PtSi5C5Sn [P3m1, trigonal] was studied in PET-OMat-S (machine-learned potential), where its average volume per atom equals 12.6 Å3/atom.
Within PBE, V6Ir7Ga8Al8 [I4mm] is found to have an average volume per atom of 15.3 Å3/atom.
HgCdSTe [P3m1, trigonal] ((0001) biaxial strain, ε = +2%) was studied in Stillinger-Weber (force field), where its average volume per atom equals 29.8 Å3/atom.
Within PBE, SnSiGe2 [R-3m] (+0.75% biaxial strain in the (0001) plane) is found to have an average volume per atom of 26.1 Å3/atom.
Within PBEsol, Pb3Ba [Pm-3m, cubic] is found to have an average volume per atom of 31.7 Å3/atom.
Within PBEsol, hexagonal La2O3 [P-3m1] (+0.75% uniaxial strain along [1-100]) is found to have an average volume per atom of 16.0 Å3/atom. In experiments on unstrained La2O3 (Ia-3), the volume is 18.62 Å³/atom (diffraction).
Within PET-OMAD-S+D3(BJ) (machine-learned potential), AlGaNP [P3m1, trigonal] ((0001) biaxial strain, ε = -2%) is found to have an average volume per atom of 14.2 Å3/atom.
Within SevenNet-0 (machine-learned potential), SnSi4Ge5 [Imm2, orthorhombic] is found to have an average volume per atom of 23.2 Å3/atom.
Cu2O [Pn-3m] was studied in revPBE, where its average volume per atom equals 13.7 Å3/atom. In experiments on it, the volume is 12.96 Å³/atom (diffraction).
Within PBEsol, hexagonal Laves phase Fe2Sc (magnetic ordering: ferromagnetic) is found to have an average volume per atom of 13.3 Å3/atom. Experimentally, Fe2Sc (Fd-3m) has a volume of 14.53 Å³/atom (diffraction).
NiP2GeSe6 [C2, monoclinic] was studied in rev-vdW-DF2, where its average volume per atom equals 23.2 Å3/atom.
Ga4In4SSe7 [P3m1, trigonal] (at 4 gigapascals) was studied in PBE+D3(BJ), where its average volume per atom equals 23.9 Å3/atom.